Fe$_{2}$Sr$_{4}$O$_{7}$ (space group Cmce); r²SCAN; highest spin magnetic moment among all atomic sites: 3.890 μB
Eu2GeSe4 (space group P21); PBE+U; highest spin magnetic moment among all atomic sites: 6.740 μB; vs measured: ordered moment 6.92 μB (for Eu, 2.2 K, saturation magnetisation at 5.5 T)
Sr2HfMnO6 (space group P4/mmm), on the lattice of Sr2HfTiO6; GGA-PBEsol; highest spin magnetic moment among all atomic sites: 2.726 μB
NiNa$_{2}$O$_{2}$F (space group P$\bar{3}$m1); r²SCAN; highest spin magnetic moment among all atomic sites: 1.040 μB
ordered TiCl$_{1.5}$I$_{1.5}$ (space group Pm); PBE+D3(BJ); highest spin magnetic moment among all atomic sites: 0.119 μB
Co$_{4}$Sr$_{2}$AsSb$_{3}$ (space group Amm2); GGA-PBE; highest spin magnetic moment among all atomic sites: 0.800 μB
tetragonal HfNbO₈Ti₂ (space group P-4m2, No. 115); GGA-PBEsol; highest spin magnetic moment among all atomic sites: 0.231 μB
MnNaK$_{2}$F$_{6}$ (space group I4/mmm), biaxially strained by +2.4% in the (001) plane, cell otherwise fixed; GGA-PBE; highest spin magnetic moment among all atomic sites: 3.610 μB; strain-induced change in total energy: 3.844 meV atom⁻¹; average in-plane normal stress (+ tensile, − compressive): 1.998 GPa
tetragonal Nd₂NiO₄ (space group I4/mmm, No. 139); HSEsol (remark: not the ground state); highest spin magnetic moment among all atomic sites: 2.890 μB; vs measured: Nd2NiO4 (low-temperature tetragonal (LTT) Ruddlesden-Popper, P42/ncm): ordered moment 3.2 μB (powder, for Nd, 1.5 K, earlier experiment)
Ca3TiMn2O9 (space group P-3m1); r²SCAN; highest spin magnetic moment among all atomic sites: 2.750 μB
MnGeO$_{4}$ (space group Cmmm); revPBE (remark: not the ground state); highest spin magnetic moment among all atomic sites: 2.528 μB
MnTiCa$_{2}$O$_{6}$ (space group Fm$\bar{3}$m); HSE (remark: not the ground state); highest spin magnetic moment among all atomic sites: 2.807 μB
titanium dibromide (space group Fm$\bar{3}$m); GGA-PBEsol; highest spin magnetic moment among all atomic sites: 1.621 μB
GaMo$_{4}$Te$_{8}$ (space group F$\bar{4}$3m), +1% equibiaxial strain in (001); GGA-PBE; highest spin magnetic moment among all atomic sites: 0.193 μB; strain-induced change in total energy: 1.619 meV atom⁻¹; average in-plane normal stress (+ tensile, − compressive): 1.109 GPa
CrBa$_{2}$SO$_{6}$ (space group I4/mmm); PBE+U; highest spin magnetic moment among all atomic sites: 3.710 μB
K2MnF4 (space group I4/mmm), +1% biaxial strain in the (001) plane, other dimensions held; GGA-PBEsol; highest spin magnetic moment among all atomic sites: 4.070 μB; strain-induced change in total energy: 1.001 meV atom⁻¹; average in-plane normal stress (+ tensile, − compressive): 0.970 GPa; vs measured: unstrained K2MnF4 (K2NiF4 type, I4/mmm): ordered moment 4.54 μB (single crystal, for Mn, 4.2 K, neutron scattering)
Co$_{2}$CaSr$_{3}$O$_{6}$ (space group Cm); r²SCAN; highest spin magnetic moment among all atomic sites: 2.510 μB
spinel cobalt rhodite, at p = 6 GPa; PW91; highest spin magnetic moment among all atomic sites: 2.415 μB; vs measured: CoRh2O4 (cubic spinel, Fd-3m) at ambient pressure: ordered moment 3.11 μB (for Co, 4 K, neutron powder diffraction)
Fe$_{6}$K$_{2}$O$_{7}$ (space group Pnnm); r²SCAN; highest spin magnetic moment among all atomic sites: 3.560 μB
VTiO$_{3}$ (space group R3c), -2% equibiaxial strain in (10$\bar{1}$0); r²SCAN; highest spin magnetic moment among all atomic sites: 2.111 μB; strain-induced change in total energy: 8.718 meV atom⁻¹; average in-plane normal stress (+ tensile, − compressive): -6.510 GPa
Ru$_{3}$Eu$_{2}$Ge$_{2}$Si$_{3}$ (space group Ibam); PBE+U; highest spin magnetic moment among all atomic sites: 6.660 μB
VWBiO$_{6}$ (space group C2/m); PBE+U; highest spin magnetic moment among all atomic sites: 1.940 μB
FeTaO4 (space group F222); r2SCAN+rVV10; highest spin magnetic moment among all atomic sites: 3.998 μB; vs measured: FeTaO4 (P42/mnm): ordered moment 2.96 μB (for Fe, 77 K)
Fe$_{2}$CaB$_{2}$O$_{6}$ (space group I4/mcm); r²SCAN; highest spin magnetic moment among all atomic sites: 3.650 μB